Calculations on ruthenium cobalt nickel silicide (RuCo2NiSi8) (No. 123) ((001) plane strained biaxially by +3%, remaining dimensions unchanged) with PET-OMat-S (machine-learned potential) yield an E_strained − E_unstrained of 25.41 meV/atom and an average in-plane stress (tensile positive) of 8.902 GPa. With evGW0@r²SCAN, we obtain for potassium cadmium tin bromide (K2CdSnBr6) (No. 146) a calculated band-gap energy of 3.3 eV. With r2SCAN, we obtain for CaGeO3 perovskite (No. 62) ((100)-plane biaxial strain: -1.5%) (remark: without LO-TO splitting) a maximum zone-center phonon frequency (no LO-TO splitting) of 817 1/cm. Calculations on intermetallic AlZr2Au3 (No. 123) (at the lattice parameters of MgZr2Au3) with HSE06 yield an average DOS within approximately ±0.2 eV of the Fermi level of 0.573 states/eV per atom. Calculations on TiGa (P4/mmm) with rev-vdW-DF2 (remark: doubtful: it includes the strain energy of another functional's geometry) yield a heat of formation of -0.1 eV per atom. With HSE06+D3, we obtain for YFBr2 (No. 194) a lowest Γ-point phonon frequency excluding acoustic modes (imaginary reported as negative) of 13.21 1/cm. Calculations on Ba2SH2 (P-3m1) with r2SCAN yield a calculated Eg^dir of 2.792 eV. With PET-OMAD-S (machine-learned potential), we obtain for InVO4 (Cmcm) a volume of 14 Å³ per atom. Experimentally, it has a volume of 13.53 Å³/atom (diffraction).